DFT-PBEsol predicts that CdAlAu4Ca4 (space group Pmmm) has a volume of 23.3 A^3/atom.
TPSS predicts that In2AuNi3 (space group P6/mmm) has a volume of 16.6 A^3/atom.
DFT-PBEsol gives Al6Rh2IrCo2Ru (space group Pmm2) a volume of 12.6 A^3/atom.
DFT-PBEsol predicts that Al8N2P4SbAs (space group Amm2) has a volume of 18.4 A^3/atom.
r²SCAN+D3(BJ) predicts that C8H18N2Te4 (space group C2/m) (+1.5% biaxial strain in the (100) plane) has a volume of 14.0 A^3/atom.
vdW-DF2 gives niobium nitride (NbN) (space group Fm-3m) (at 1.5 GPa) a volume of 11.5 A^3/atom. In the lab, NbN (Fm-3m) at ambient pressure shows a volume of 10.52 Å³/atom (diffraction).
DFT-PBEsol predicts that Ni2SiO4 (space group Fd-3m) has a volume of 9.2 A^3/atom. Measurements on it find a volume of 9.30 Å³/atom (293 K, diffraction).
PET-OMAD-S (machine-learned potential) predicts that Pt3RhLa2Si4 (space group P-4m2) has a volume of 17.7 A^3/atom.
DFT (LDA) gives cesium tetrabromomanganate(II) (Cs2MnBr4) (space group I4/mmm) (remark: not the ground state) a volume of 33.1 A^3/atom. In the lab, Cs2MnBr4 (Pnma) shows a volume of 38.27 Å³/atom (diffraction).
DFT-r2SCAN gives cubic Ti3Sb (-1.6% biaxial strain in the (001) plane) a volume of 17.3 A^3/atom. Experiment gives unstrained Ti3Sb (Pm-3n) a volume of 17.76 Å³/atom (diffraction).
PET-OMAD-S (machine-learned potential) predicts that SrSc2InGe (space group I4mm) has a volume of 25.8 A^3/atom.
PET-MAD-S 1.6 (machine-learned potential) gives Cs2NaScCl6 double perovskite (space group Fm-3m) (-2% biaxial strain in the (001) plane) a volume of 28.0 A^3/atom.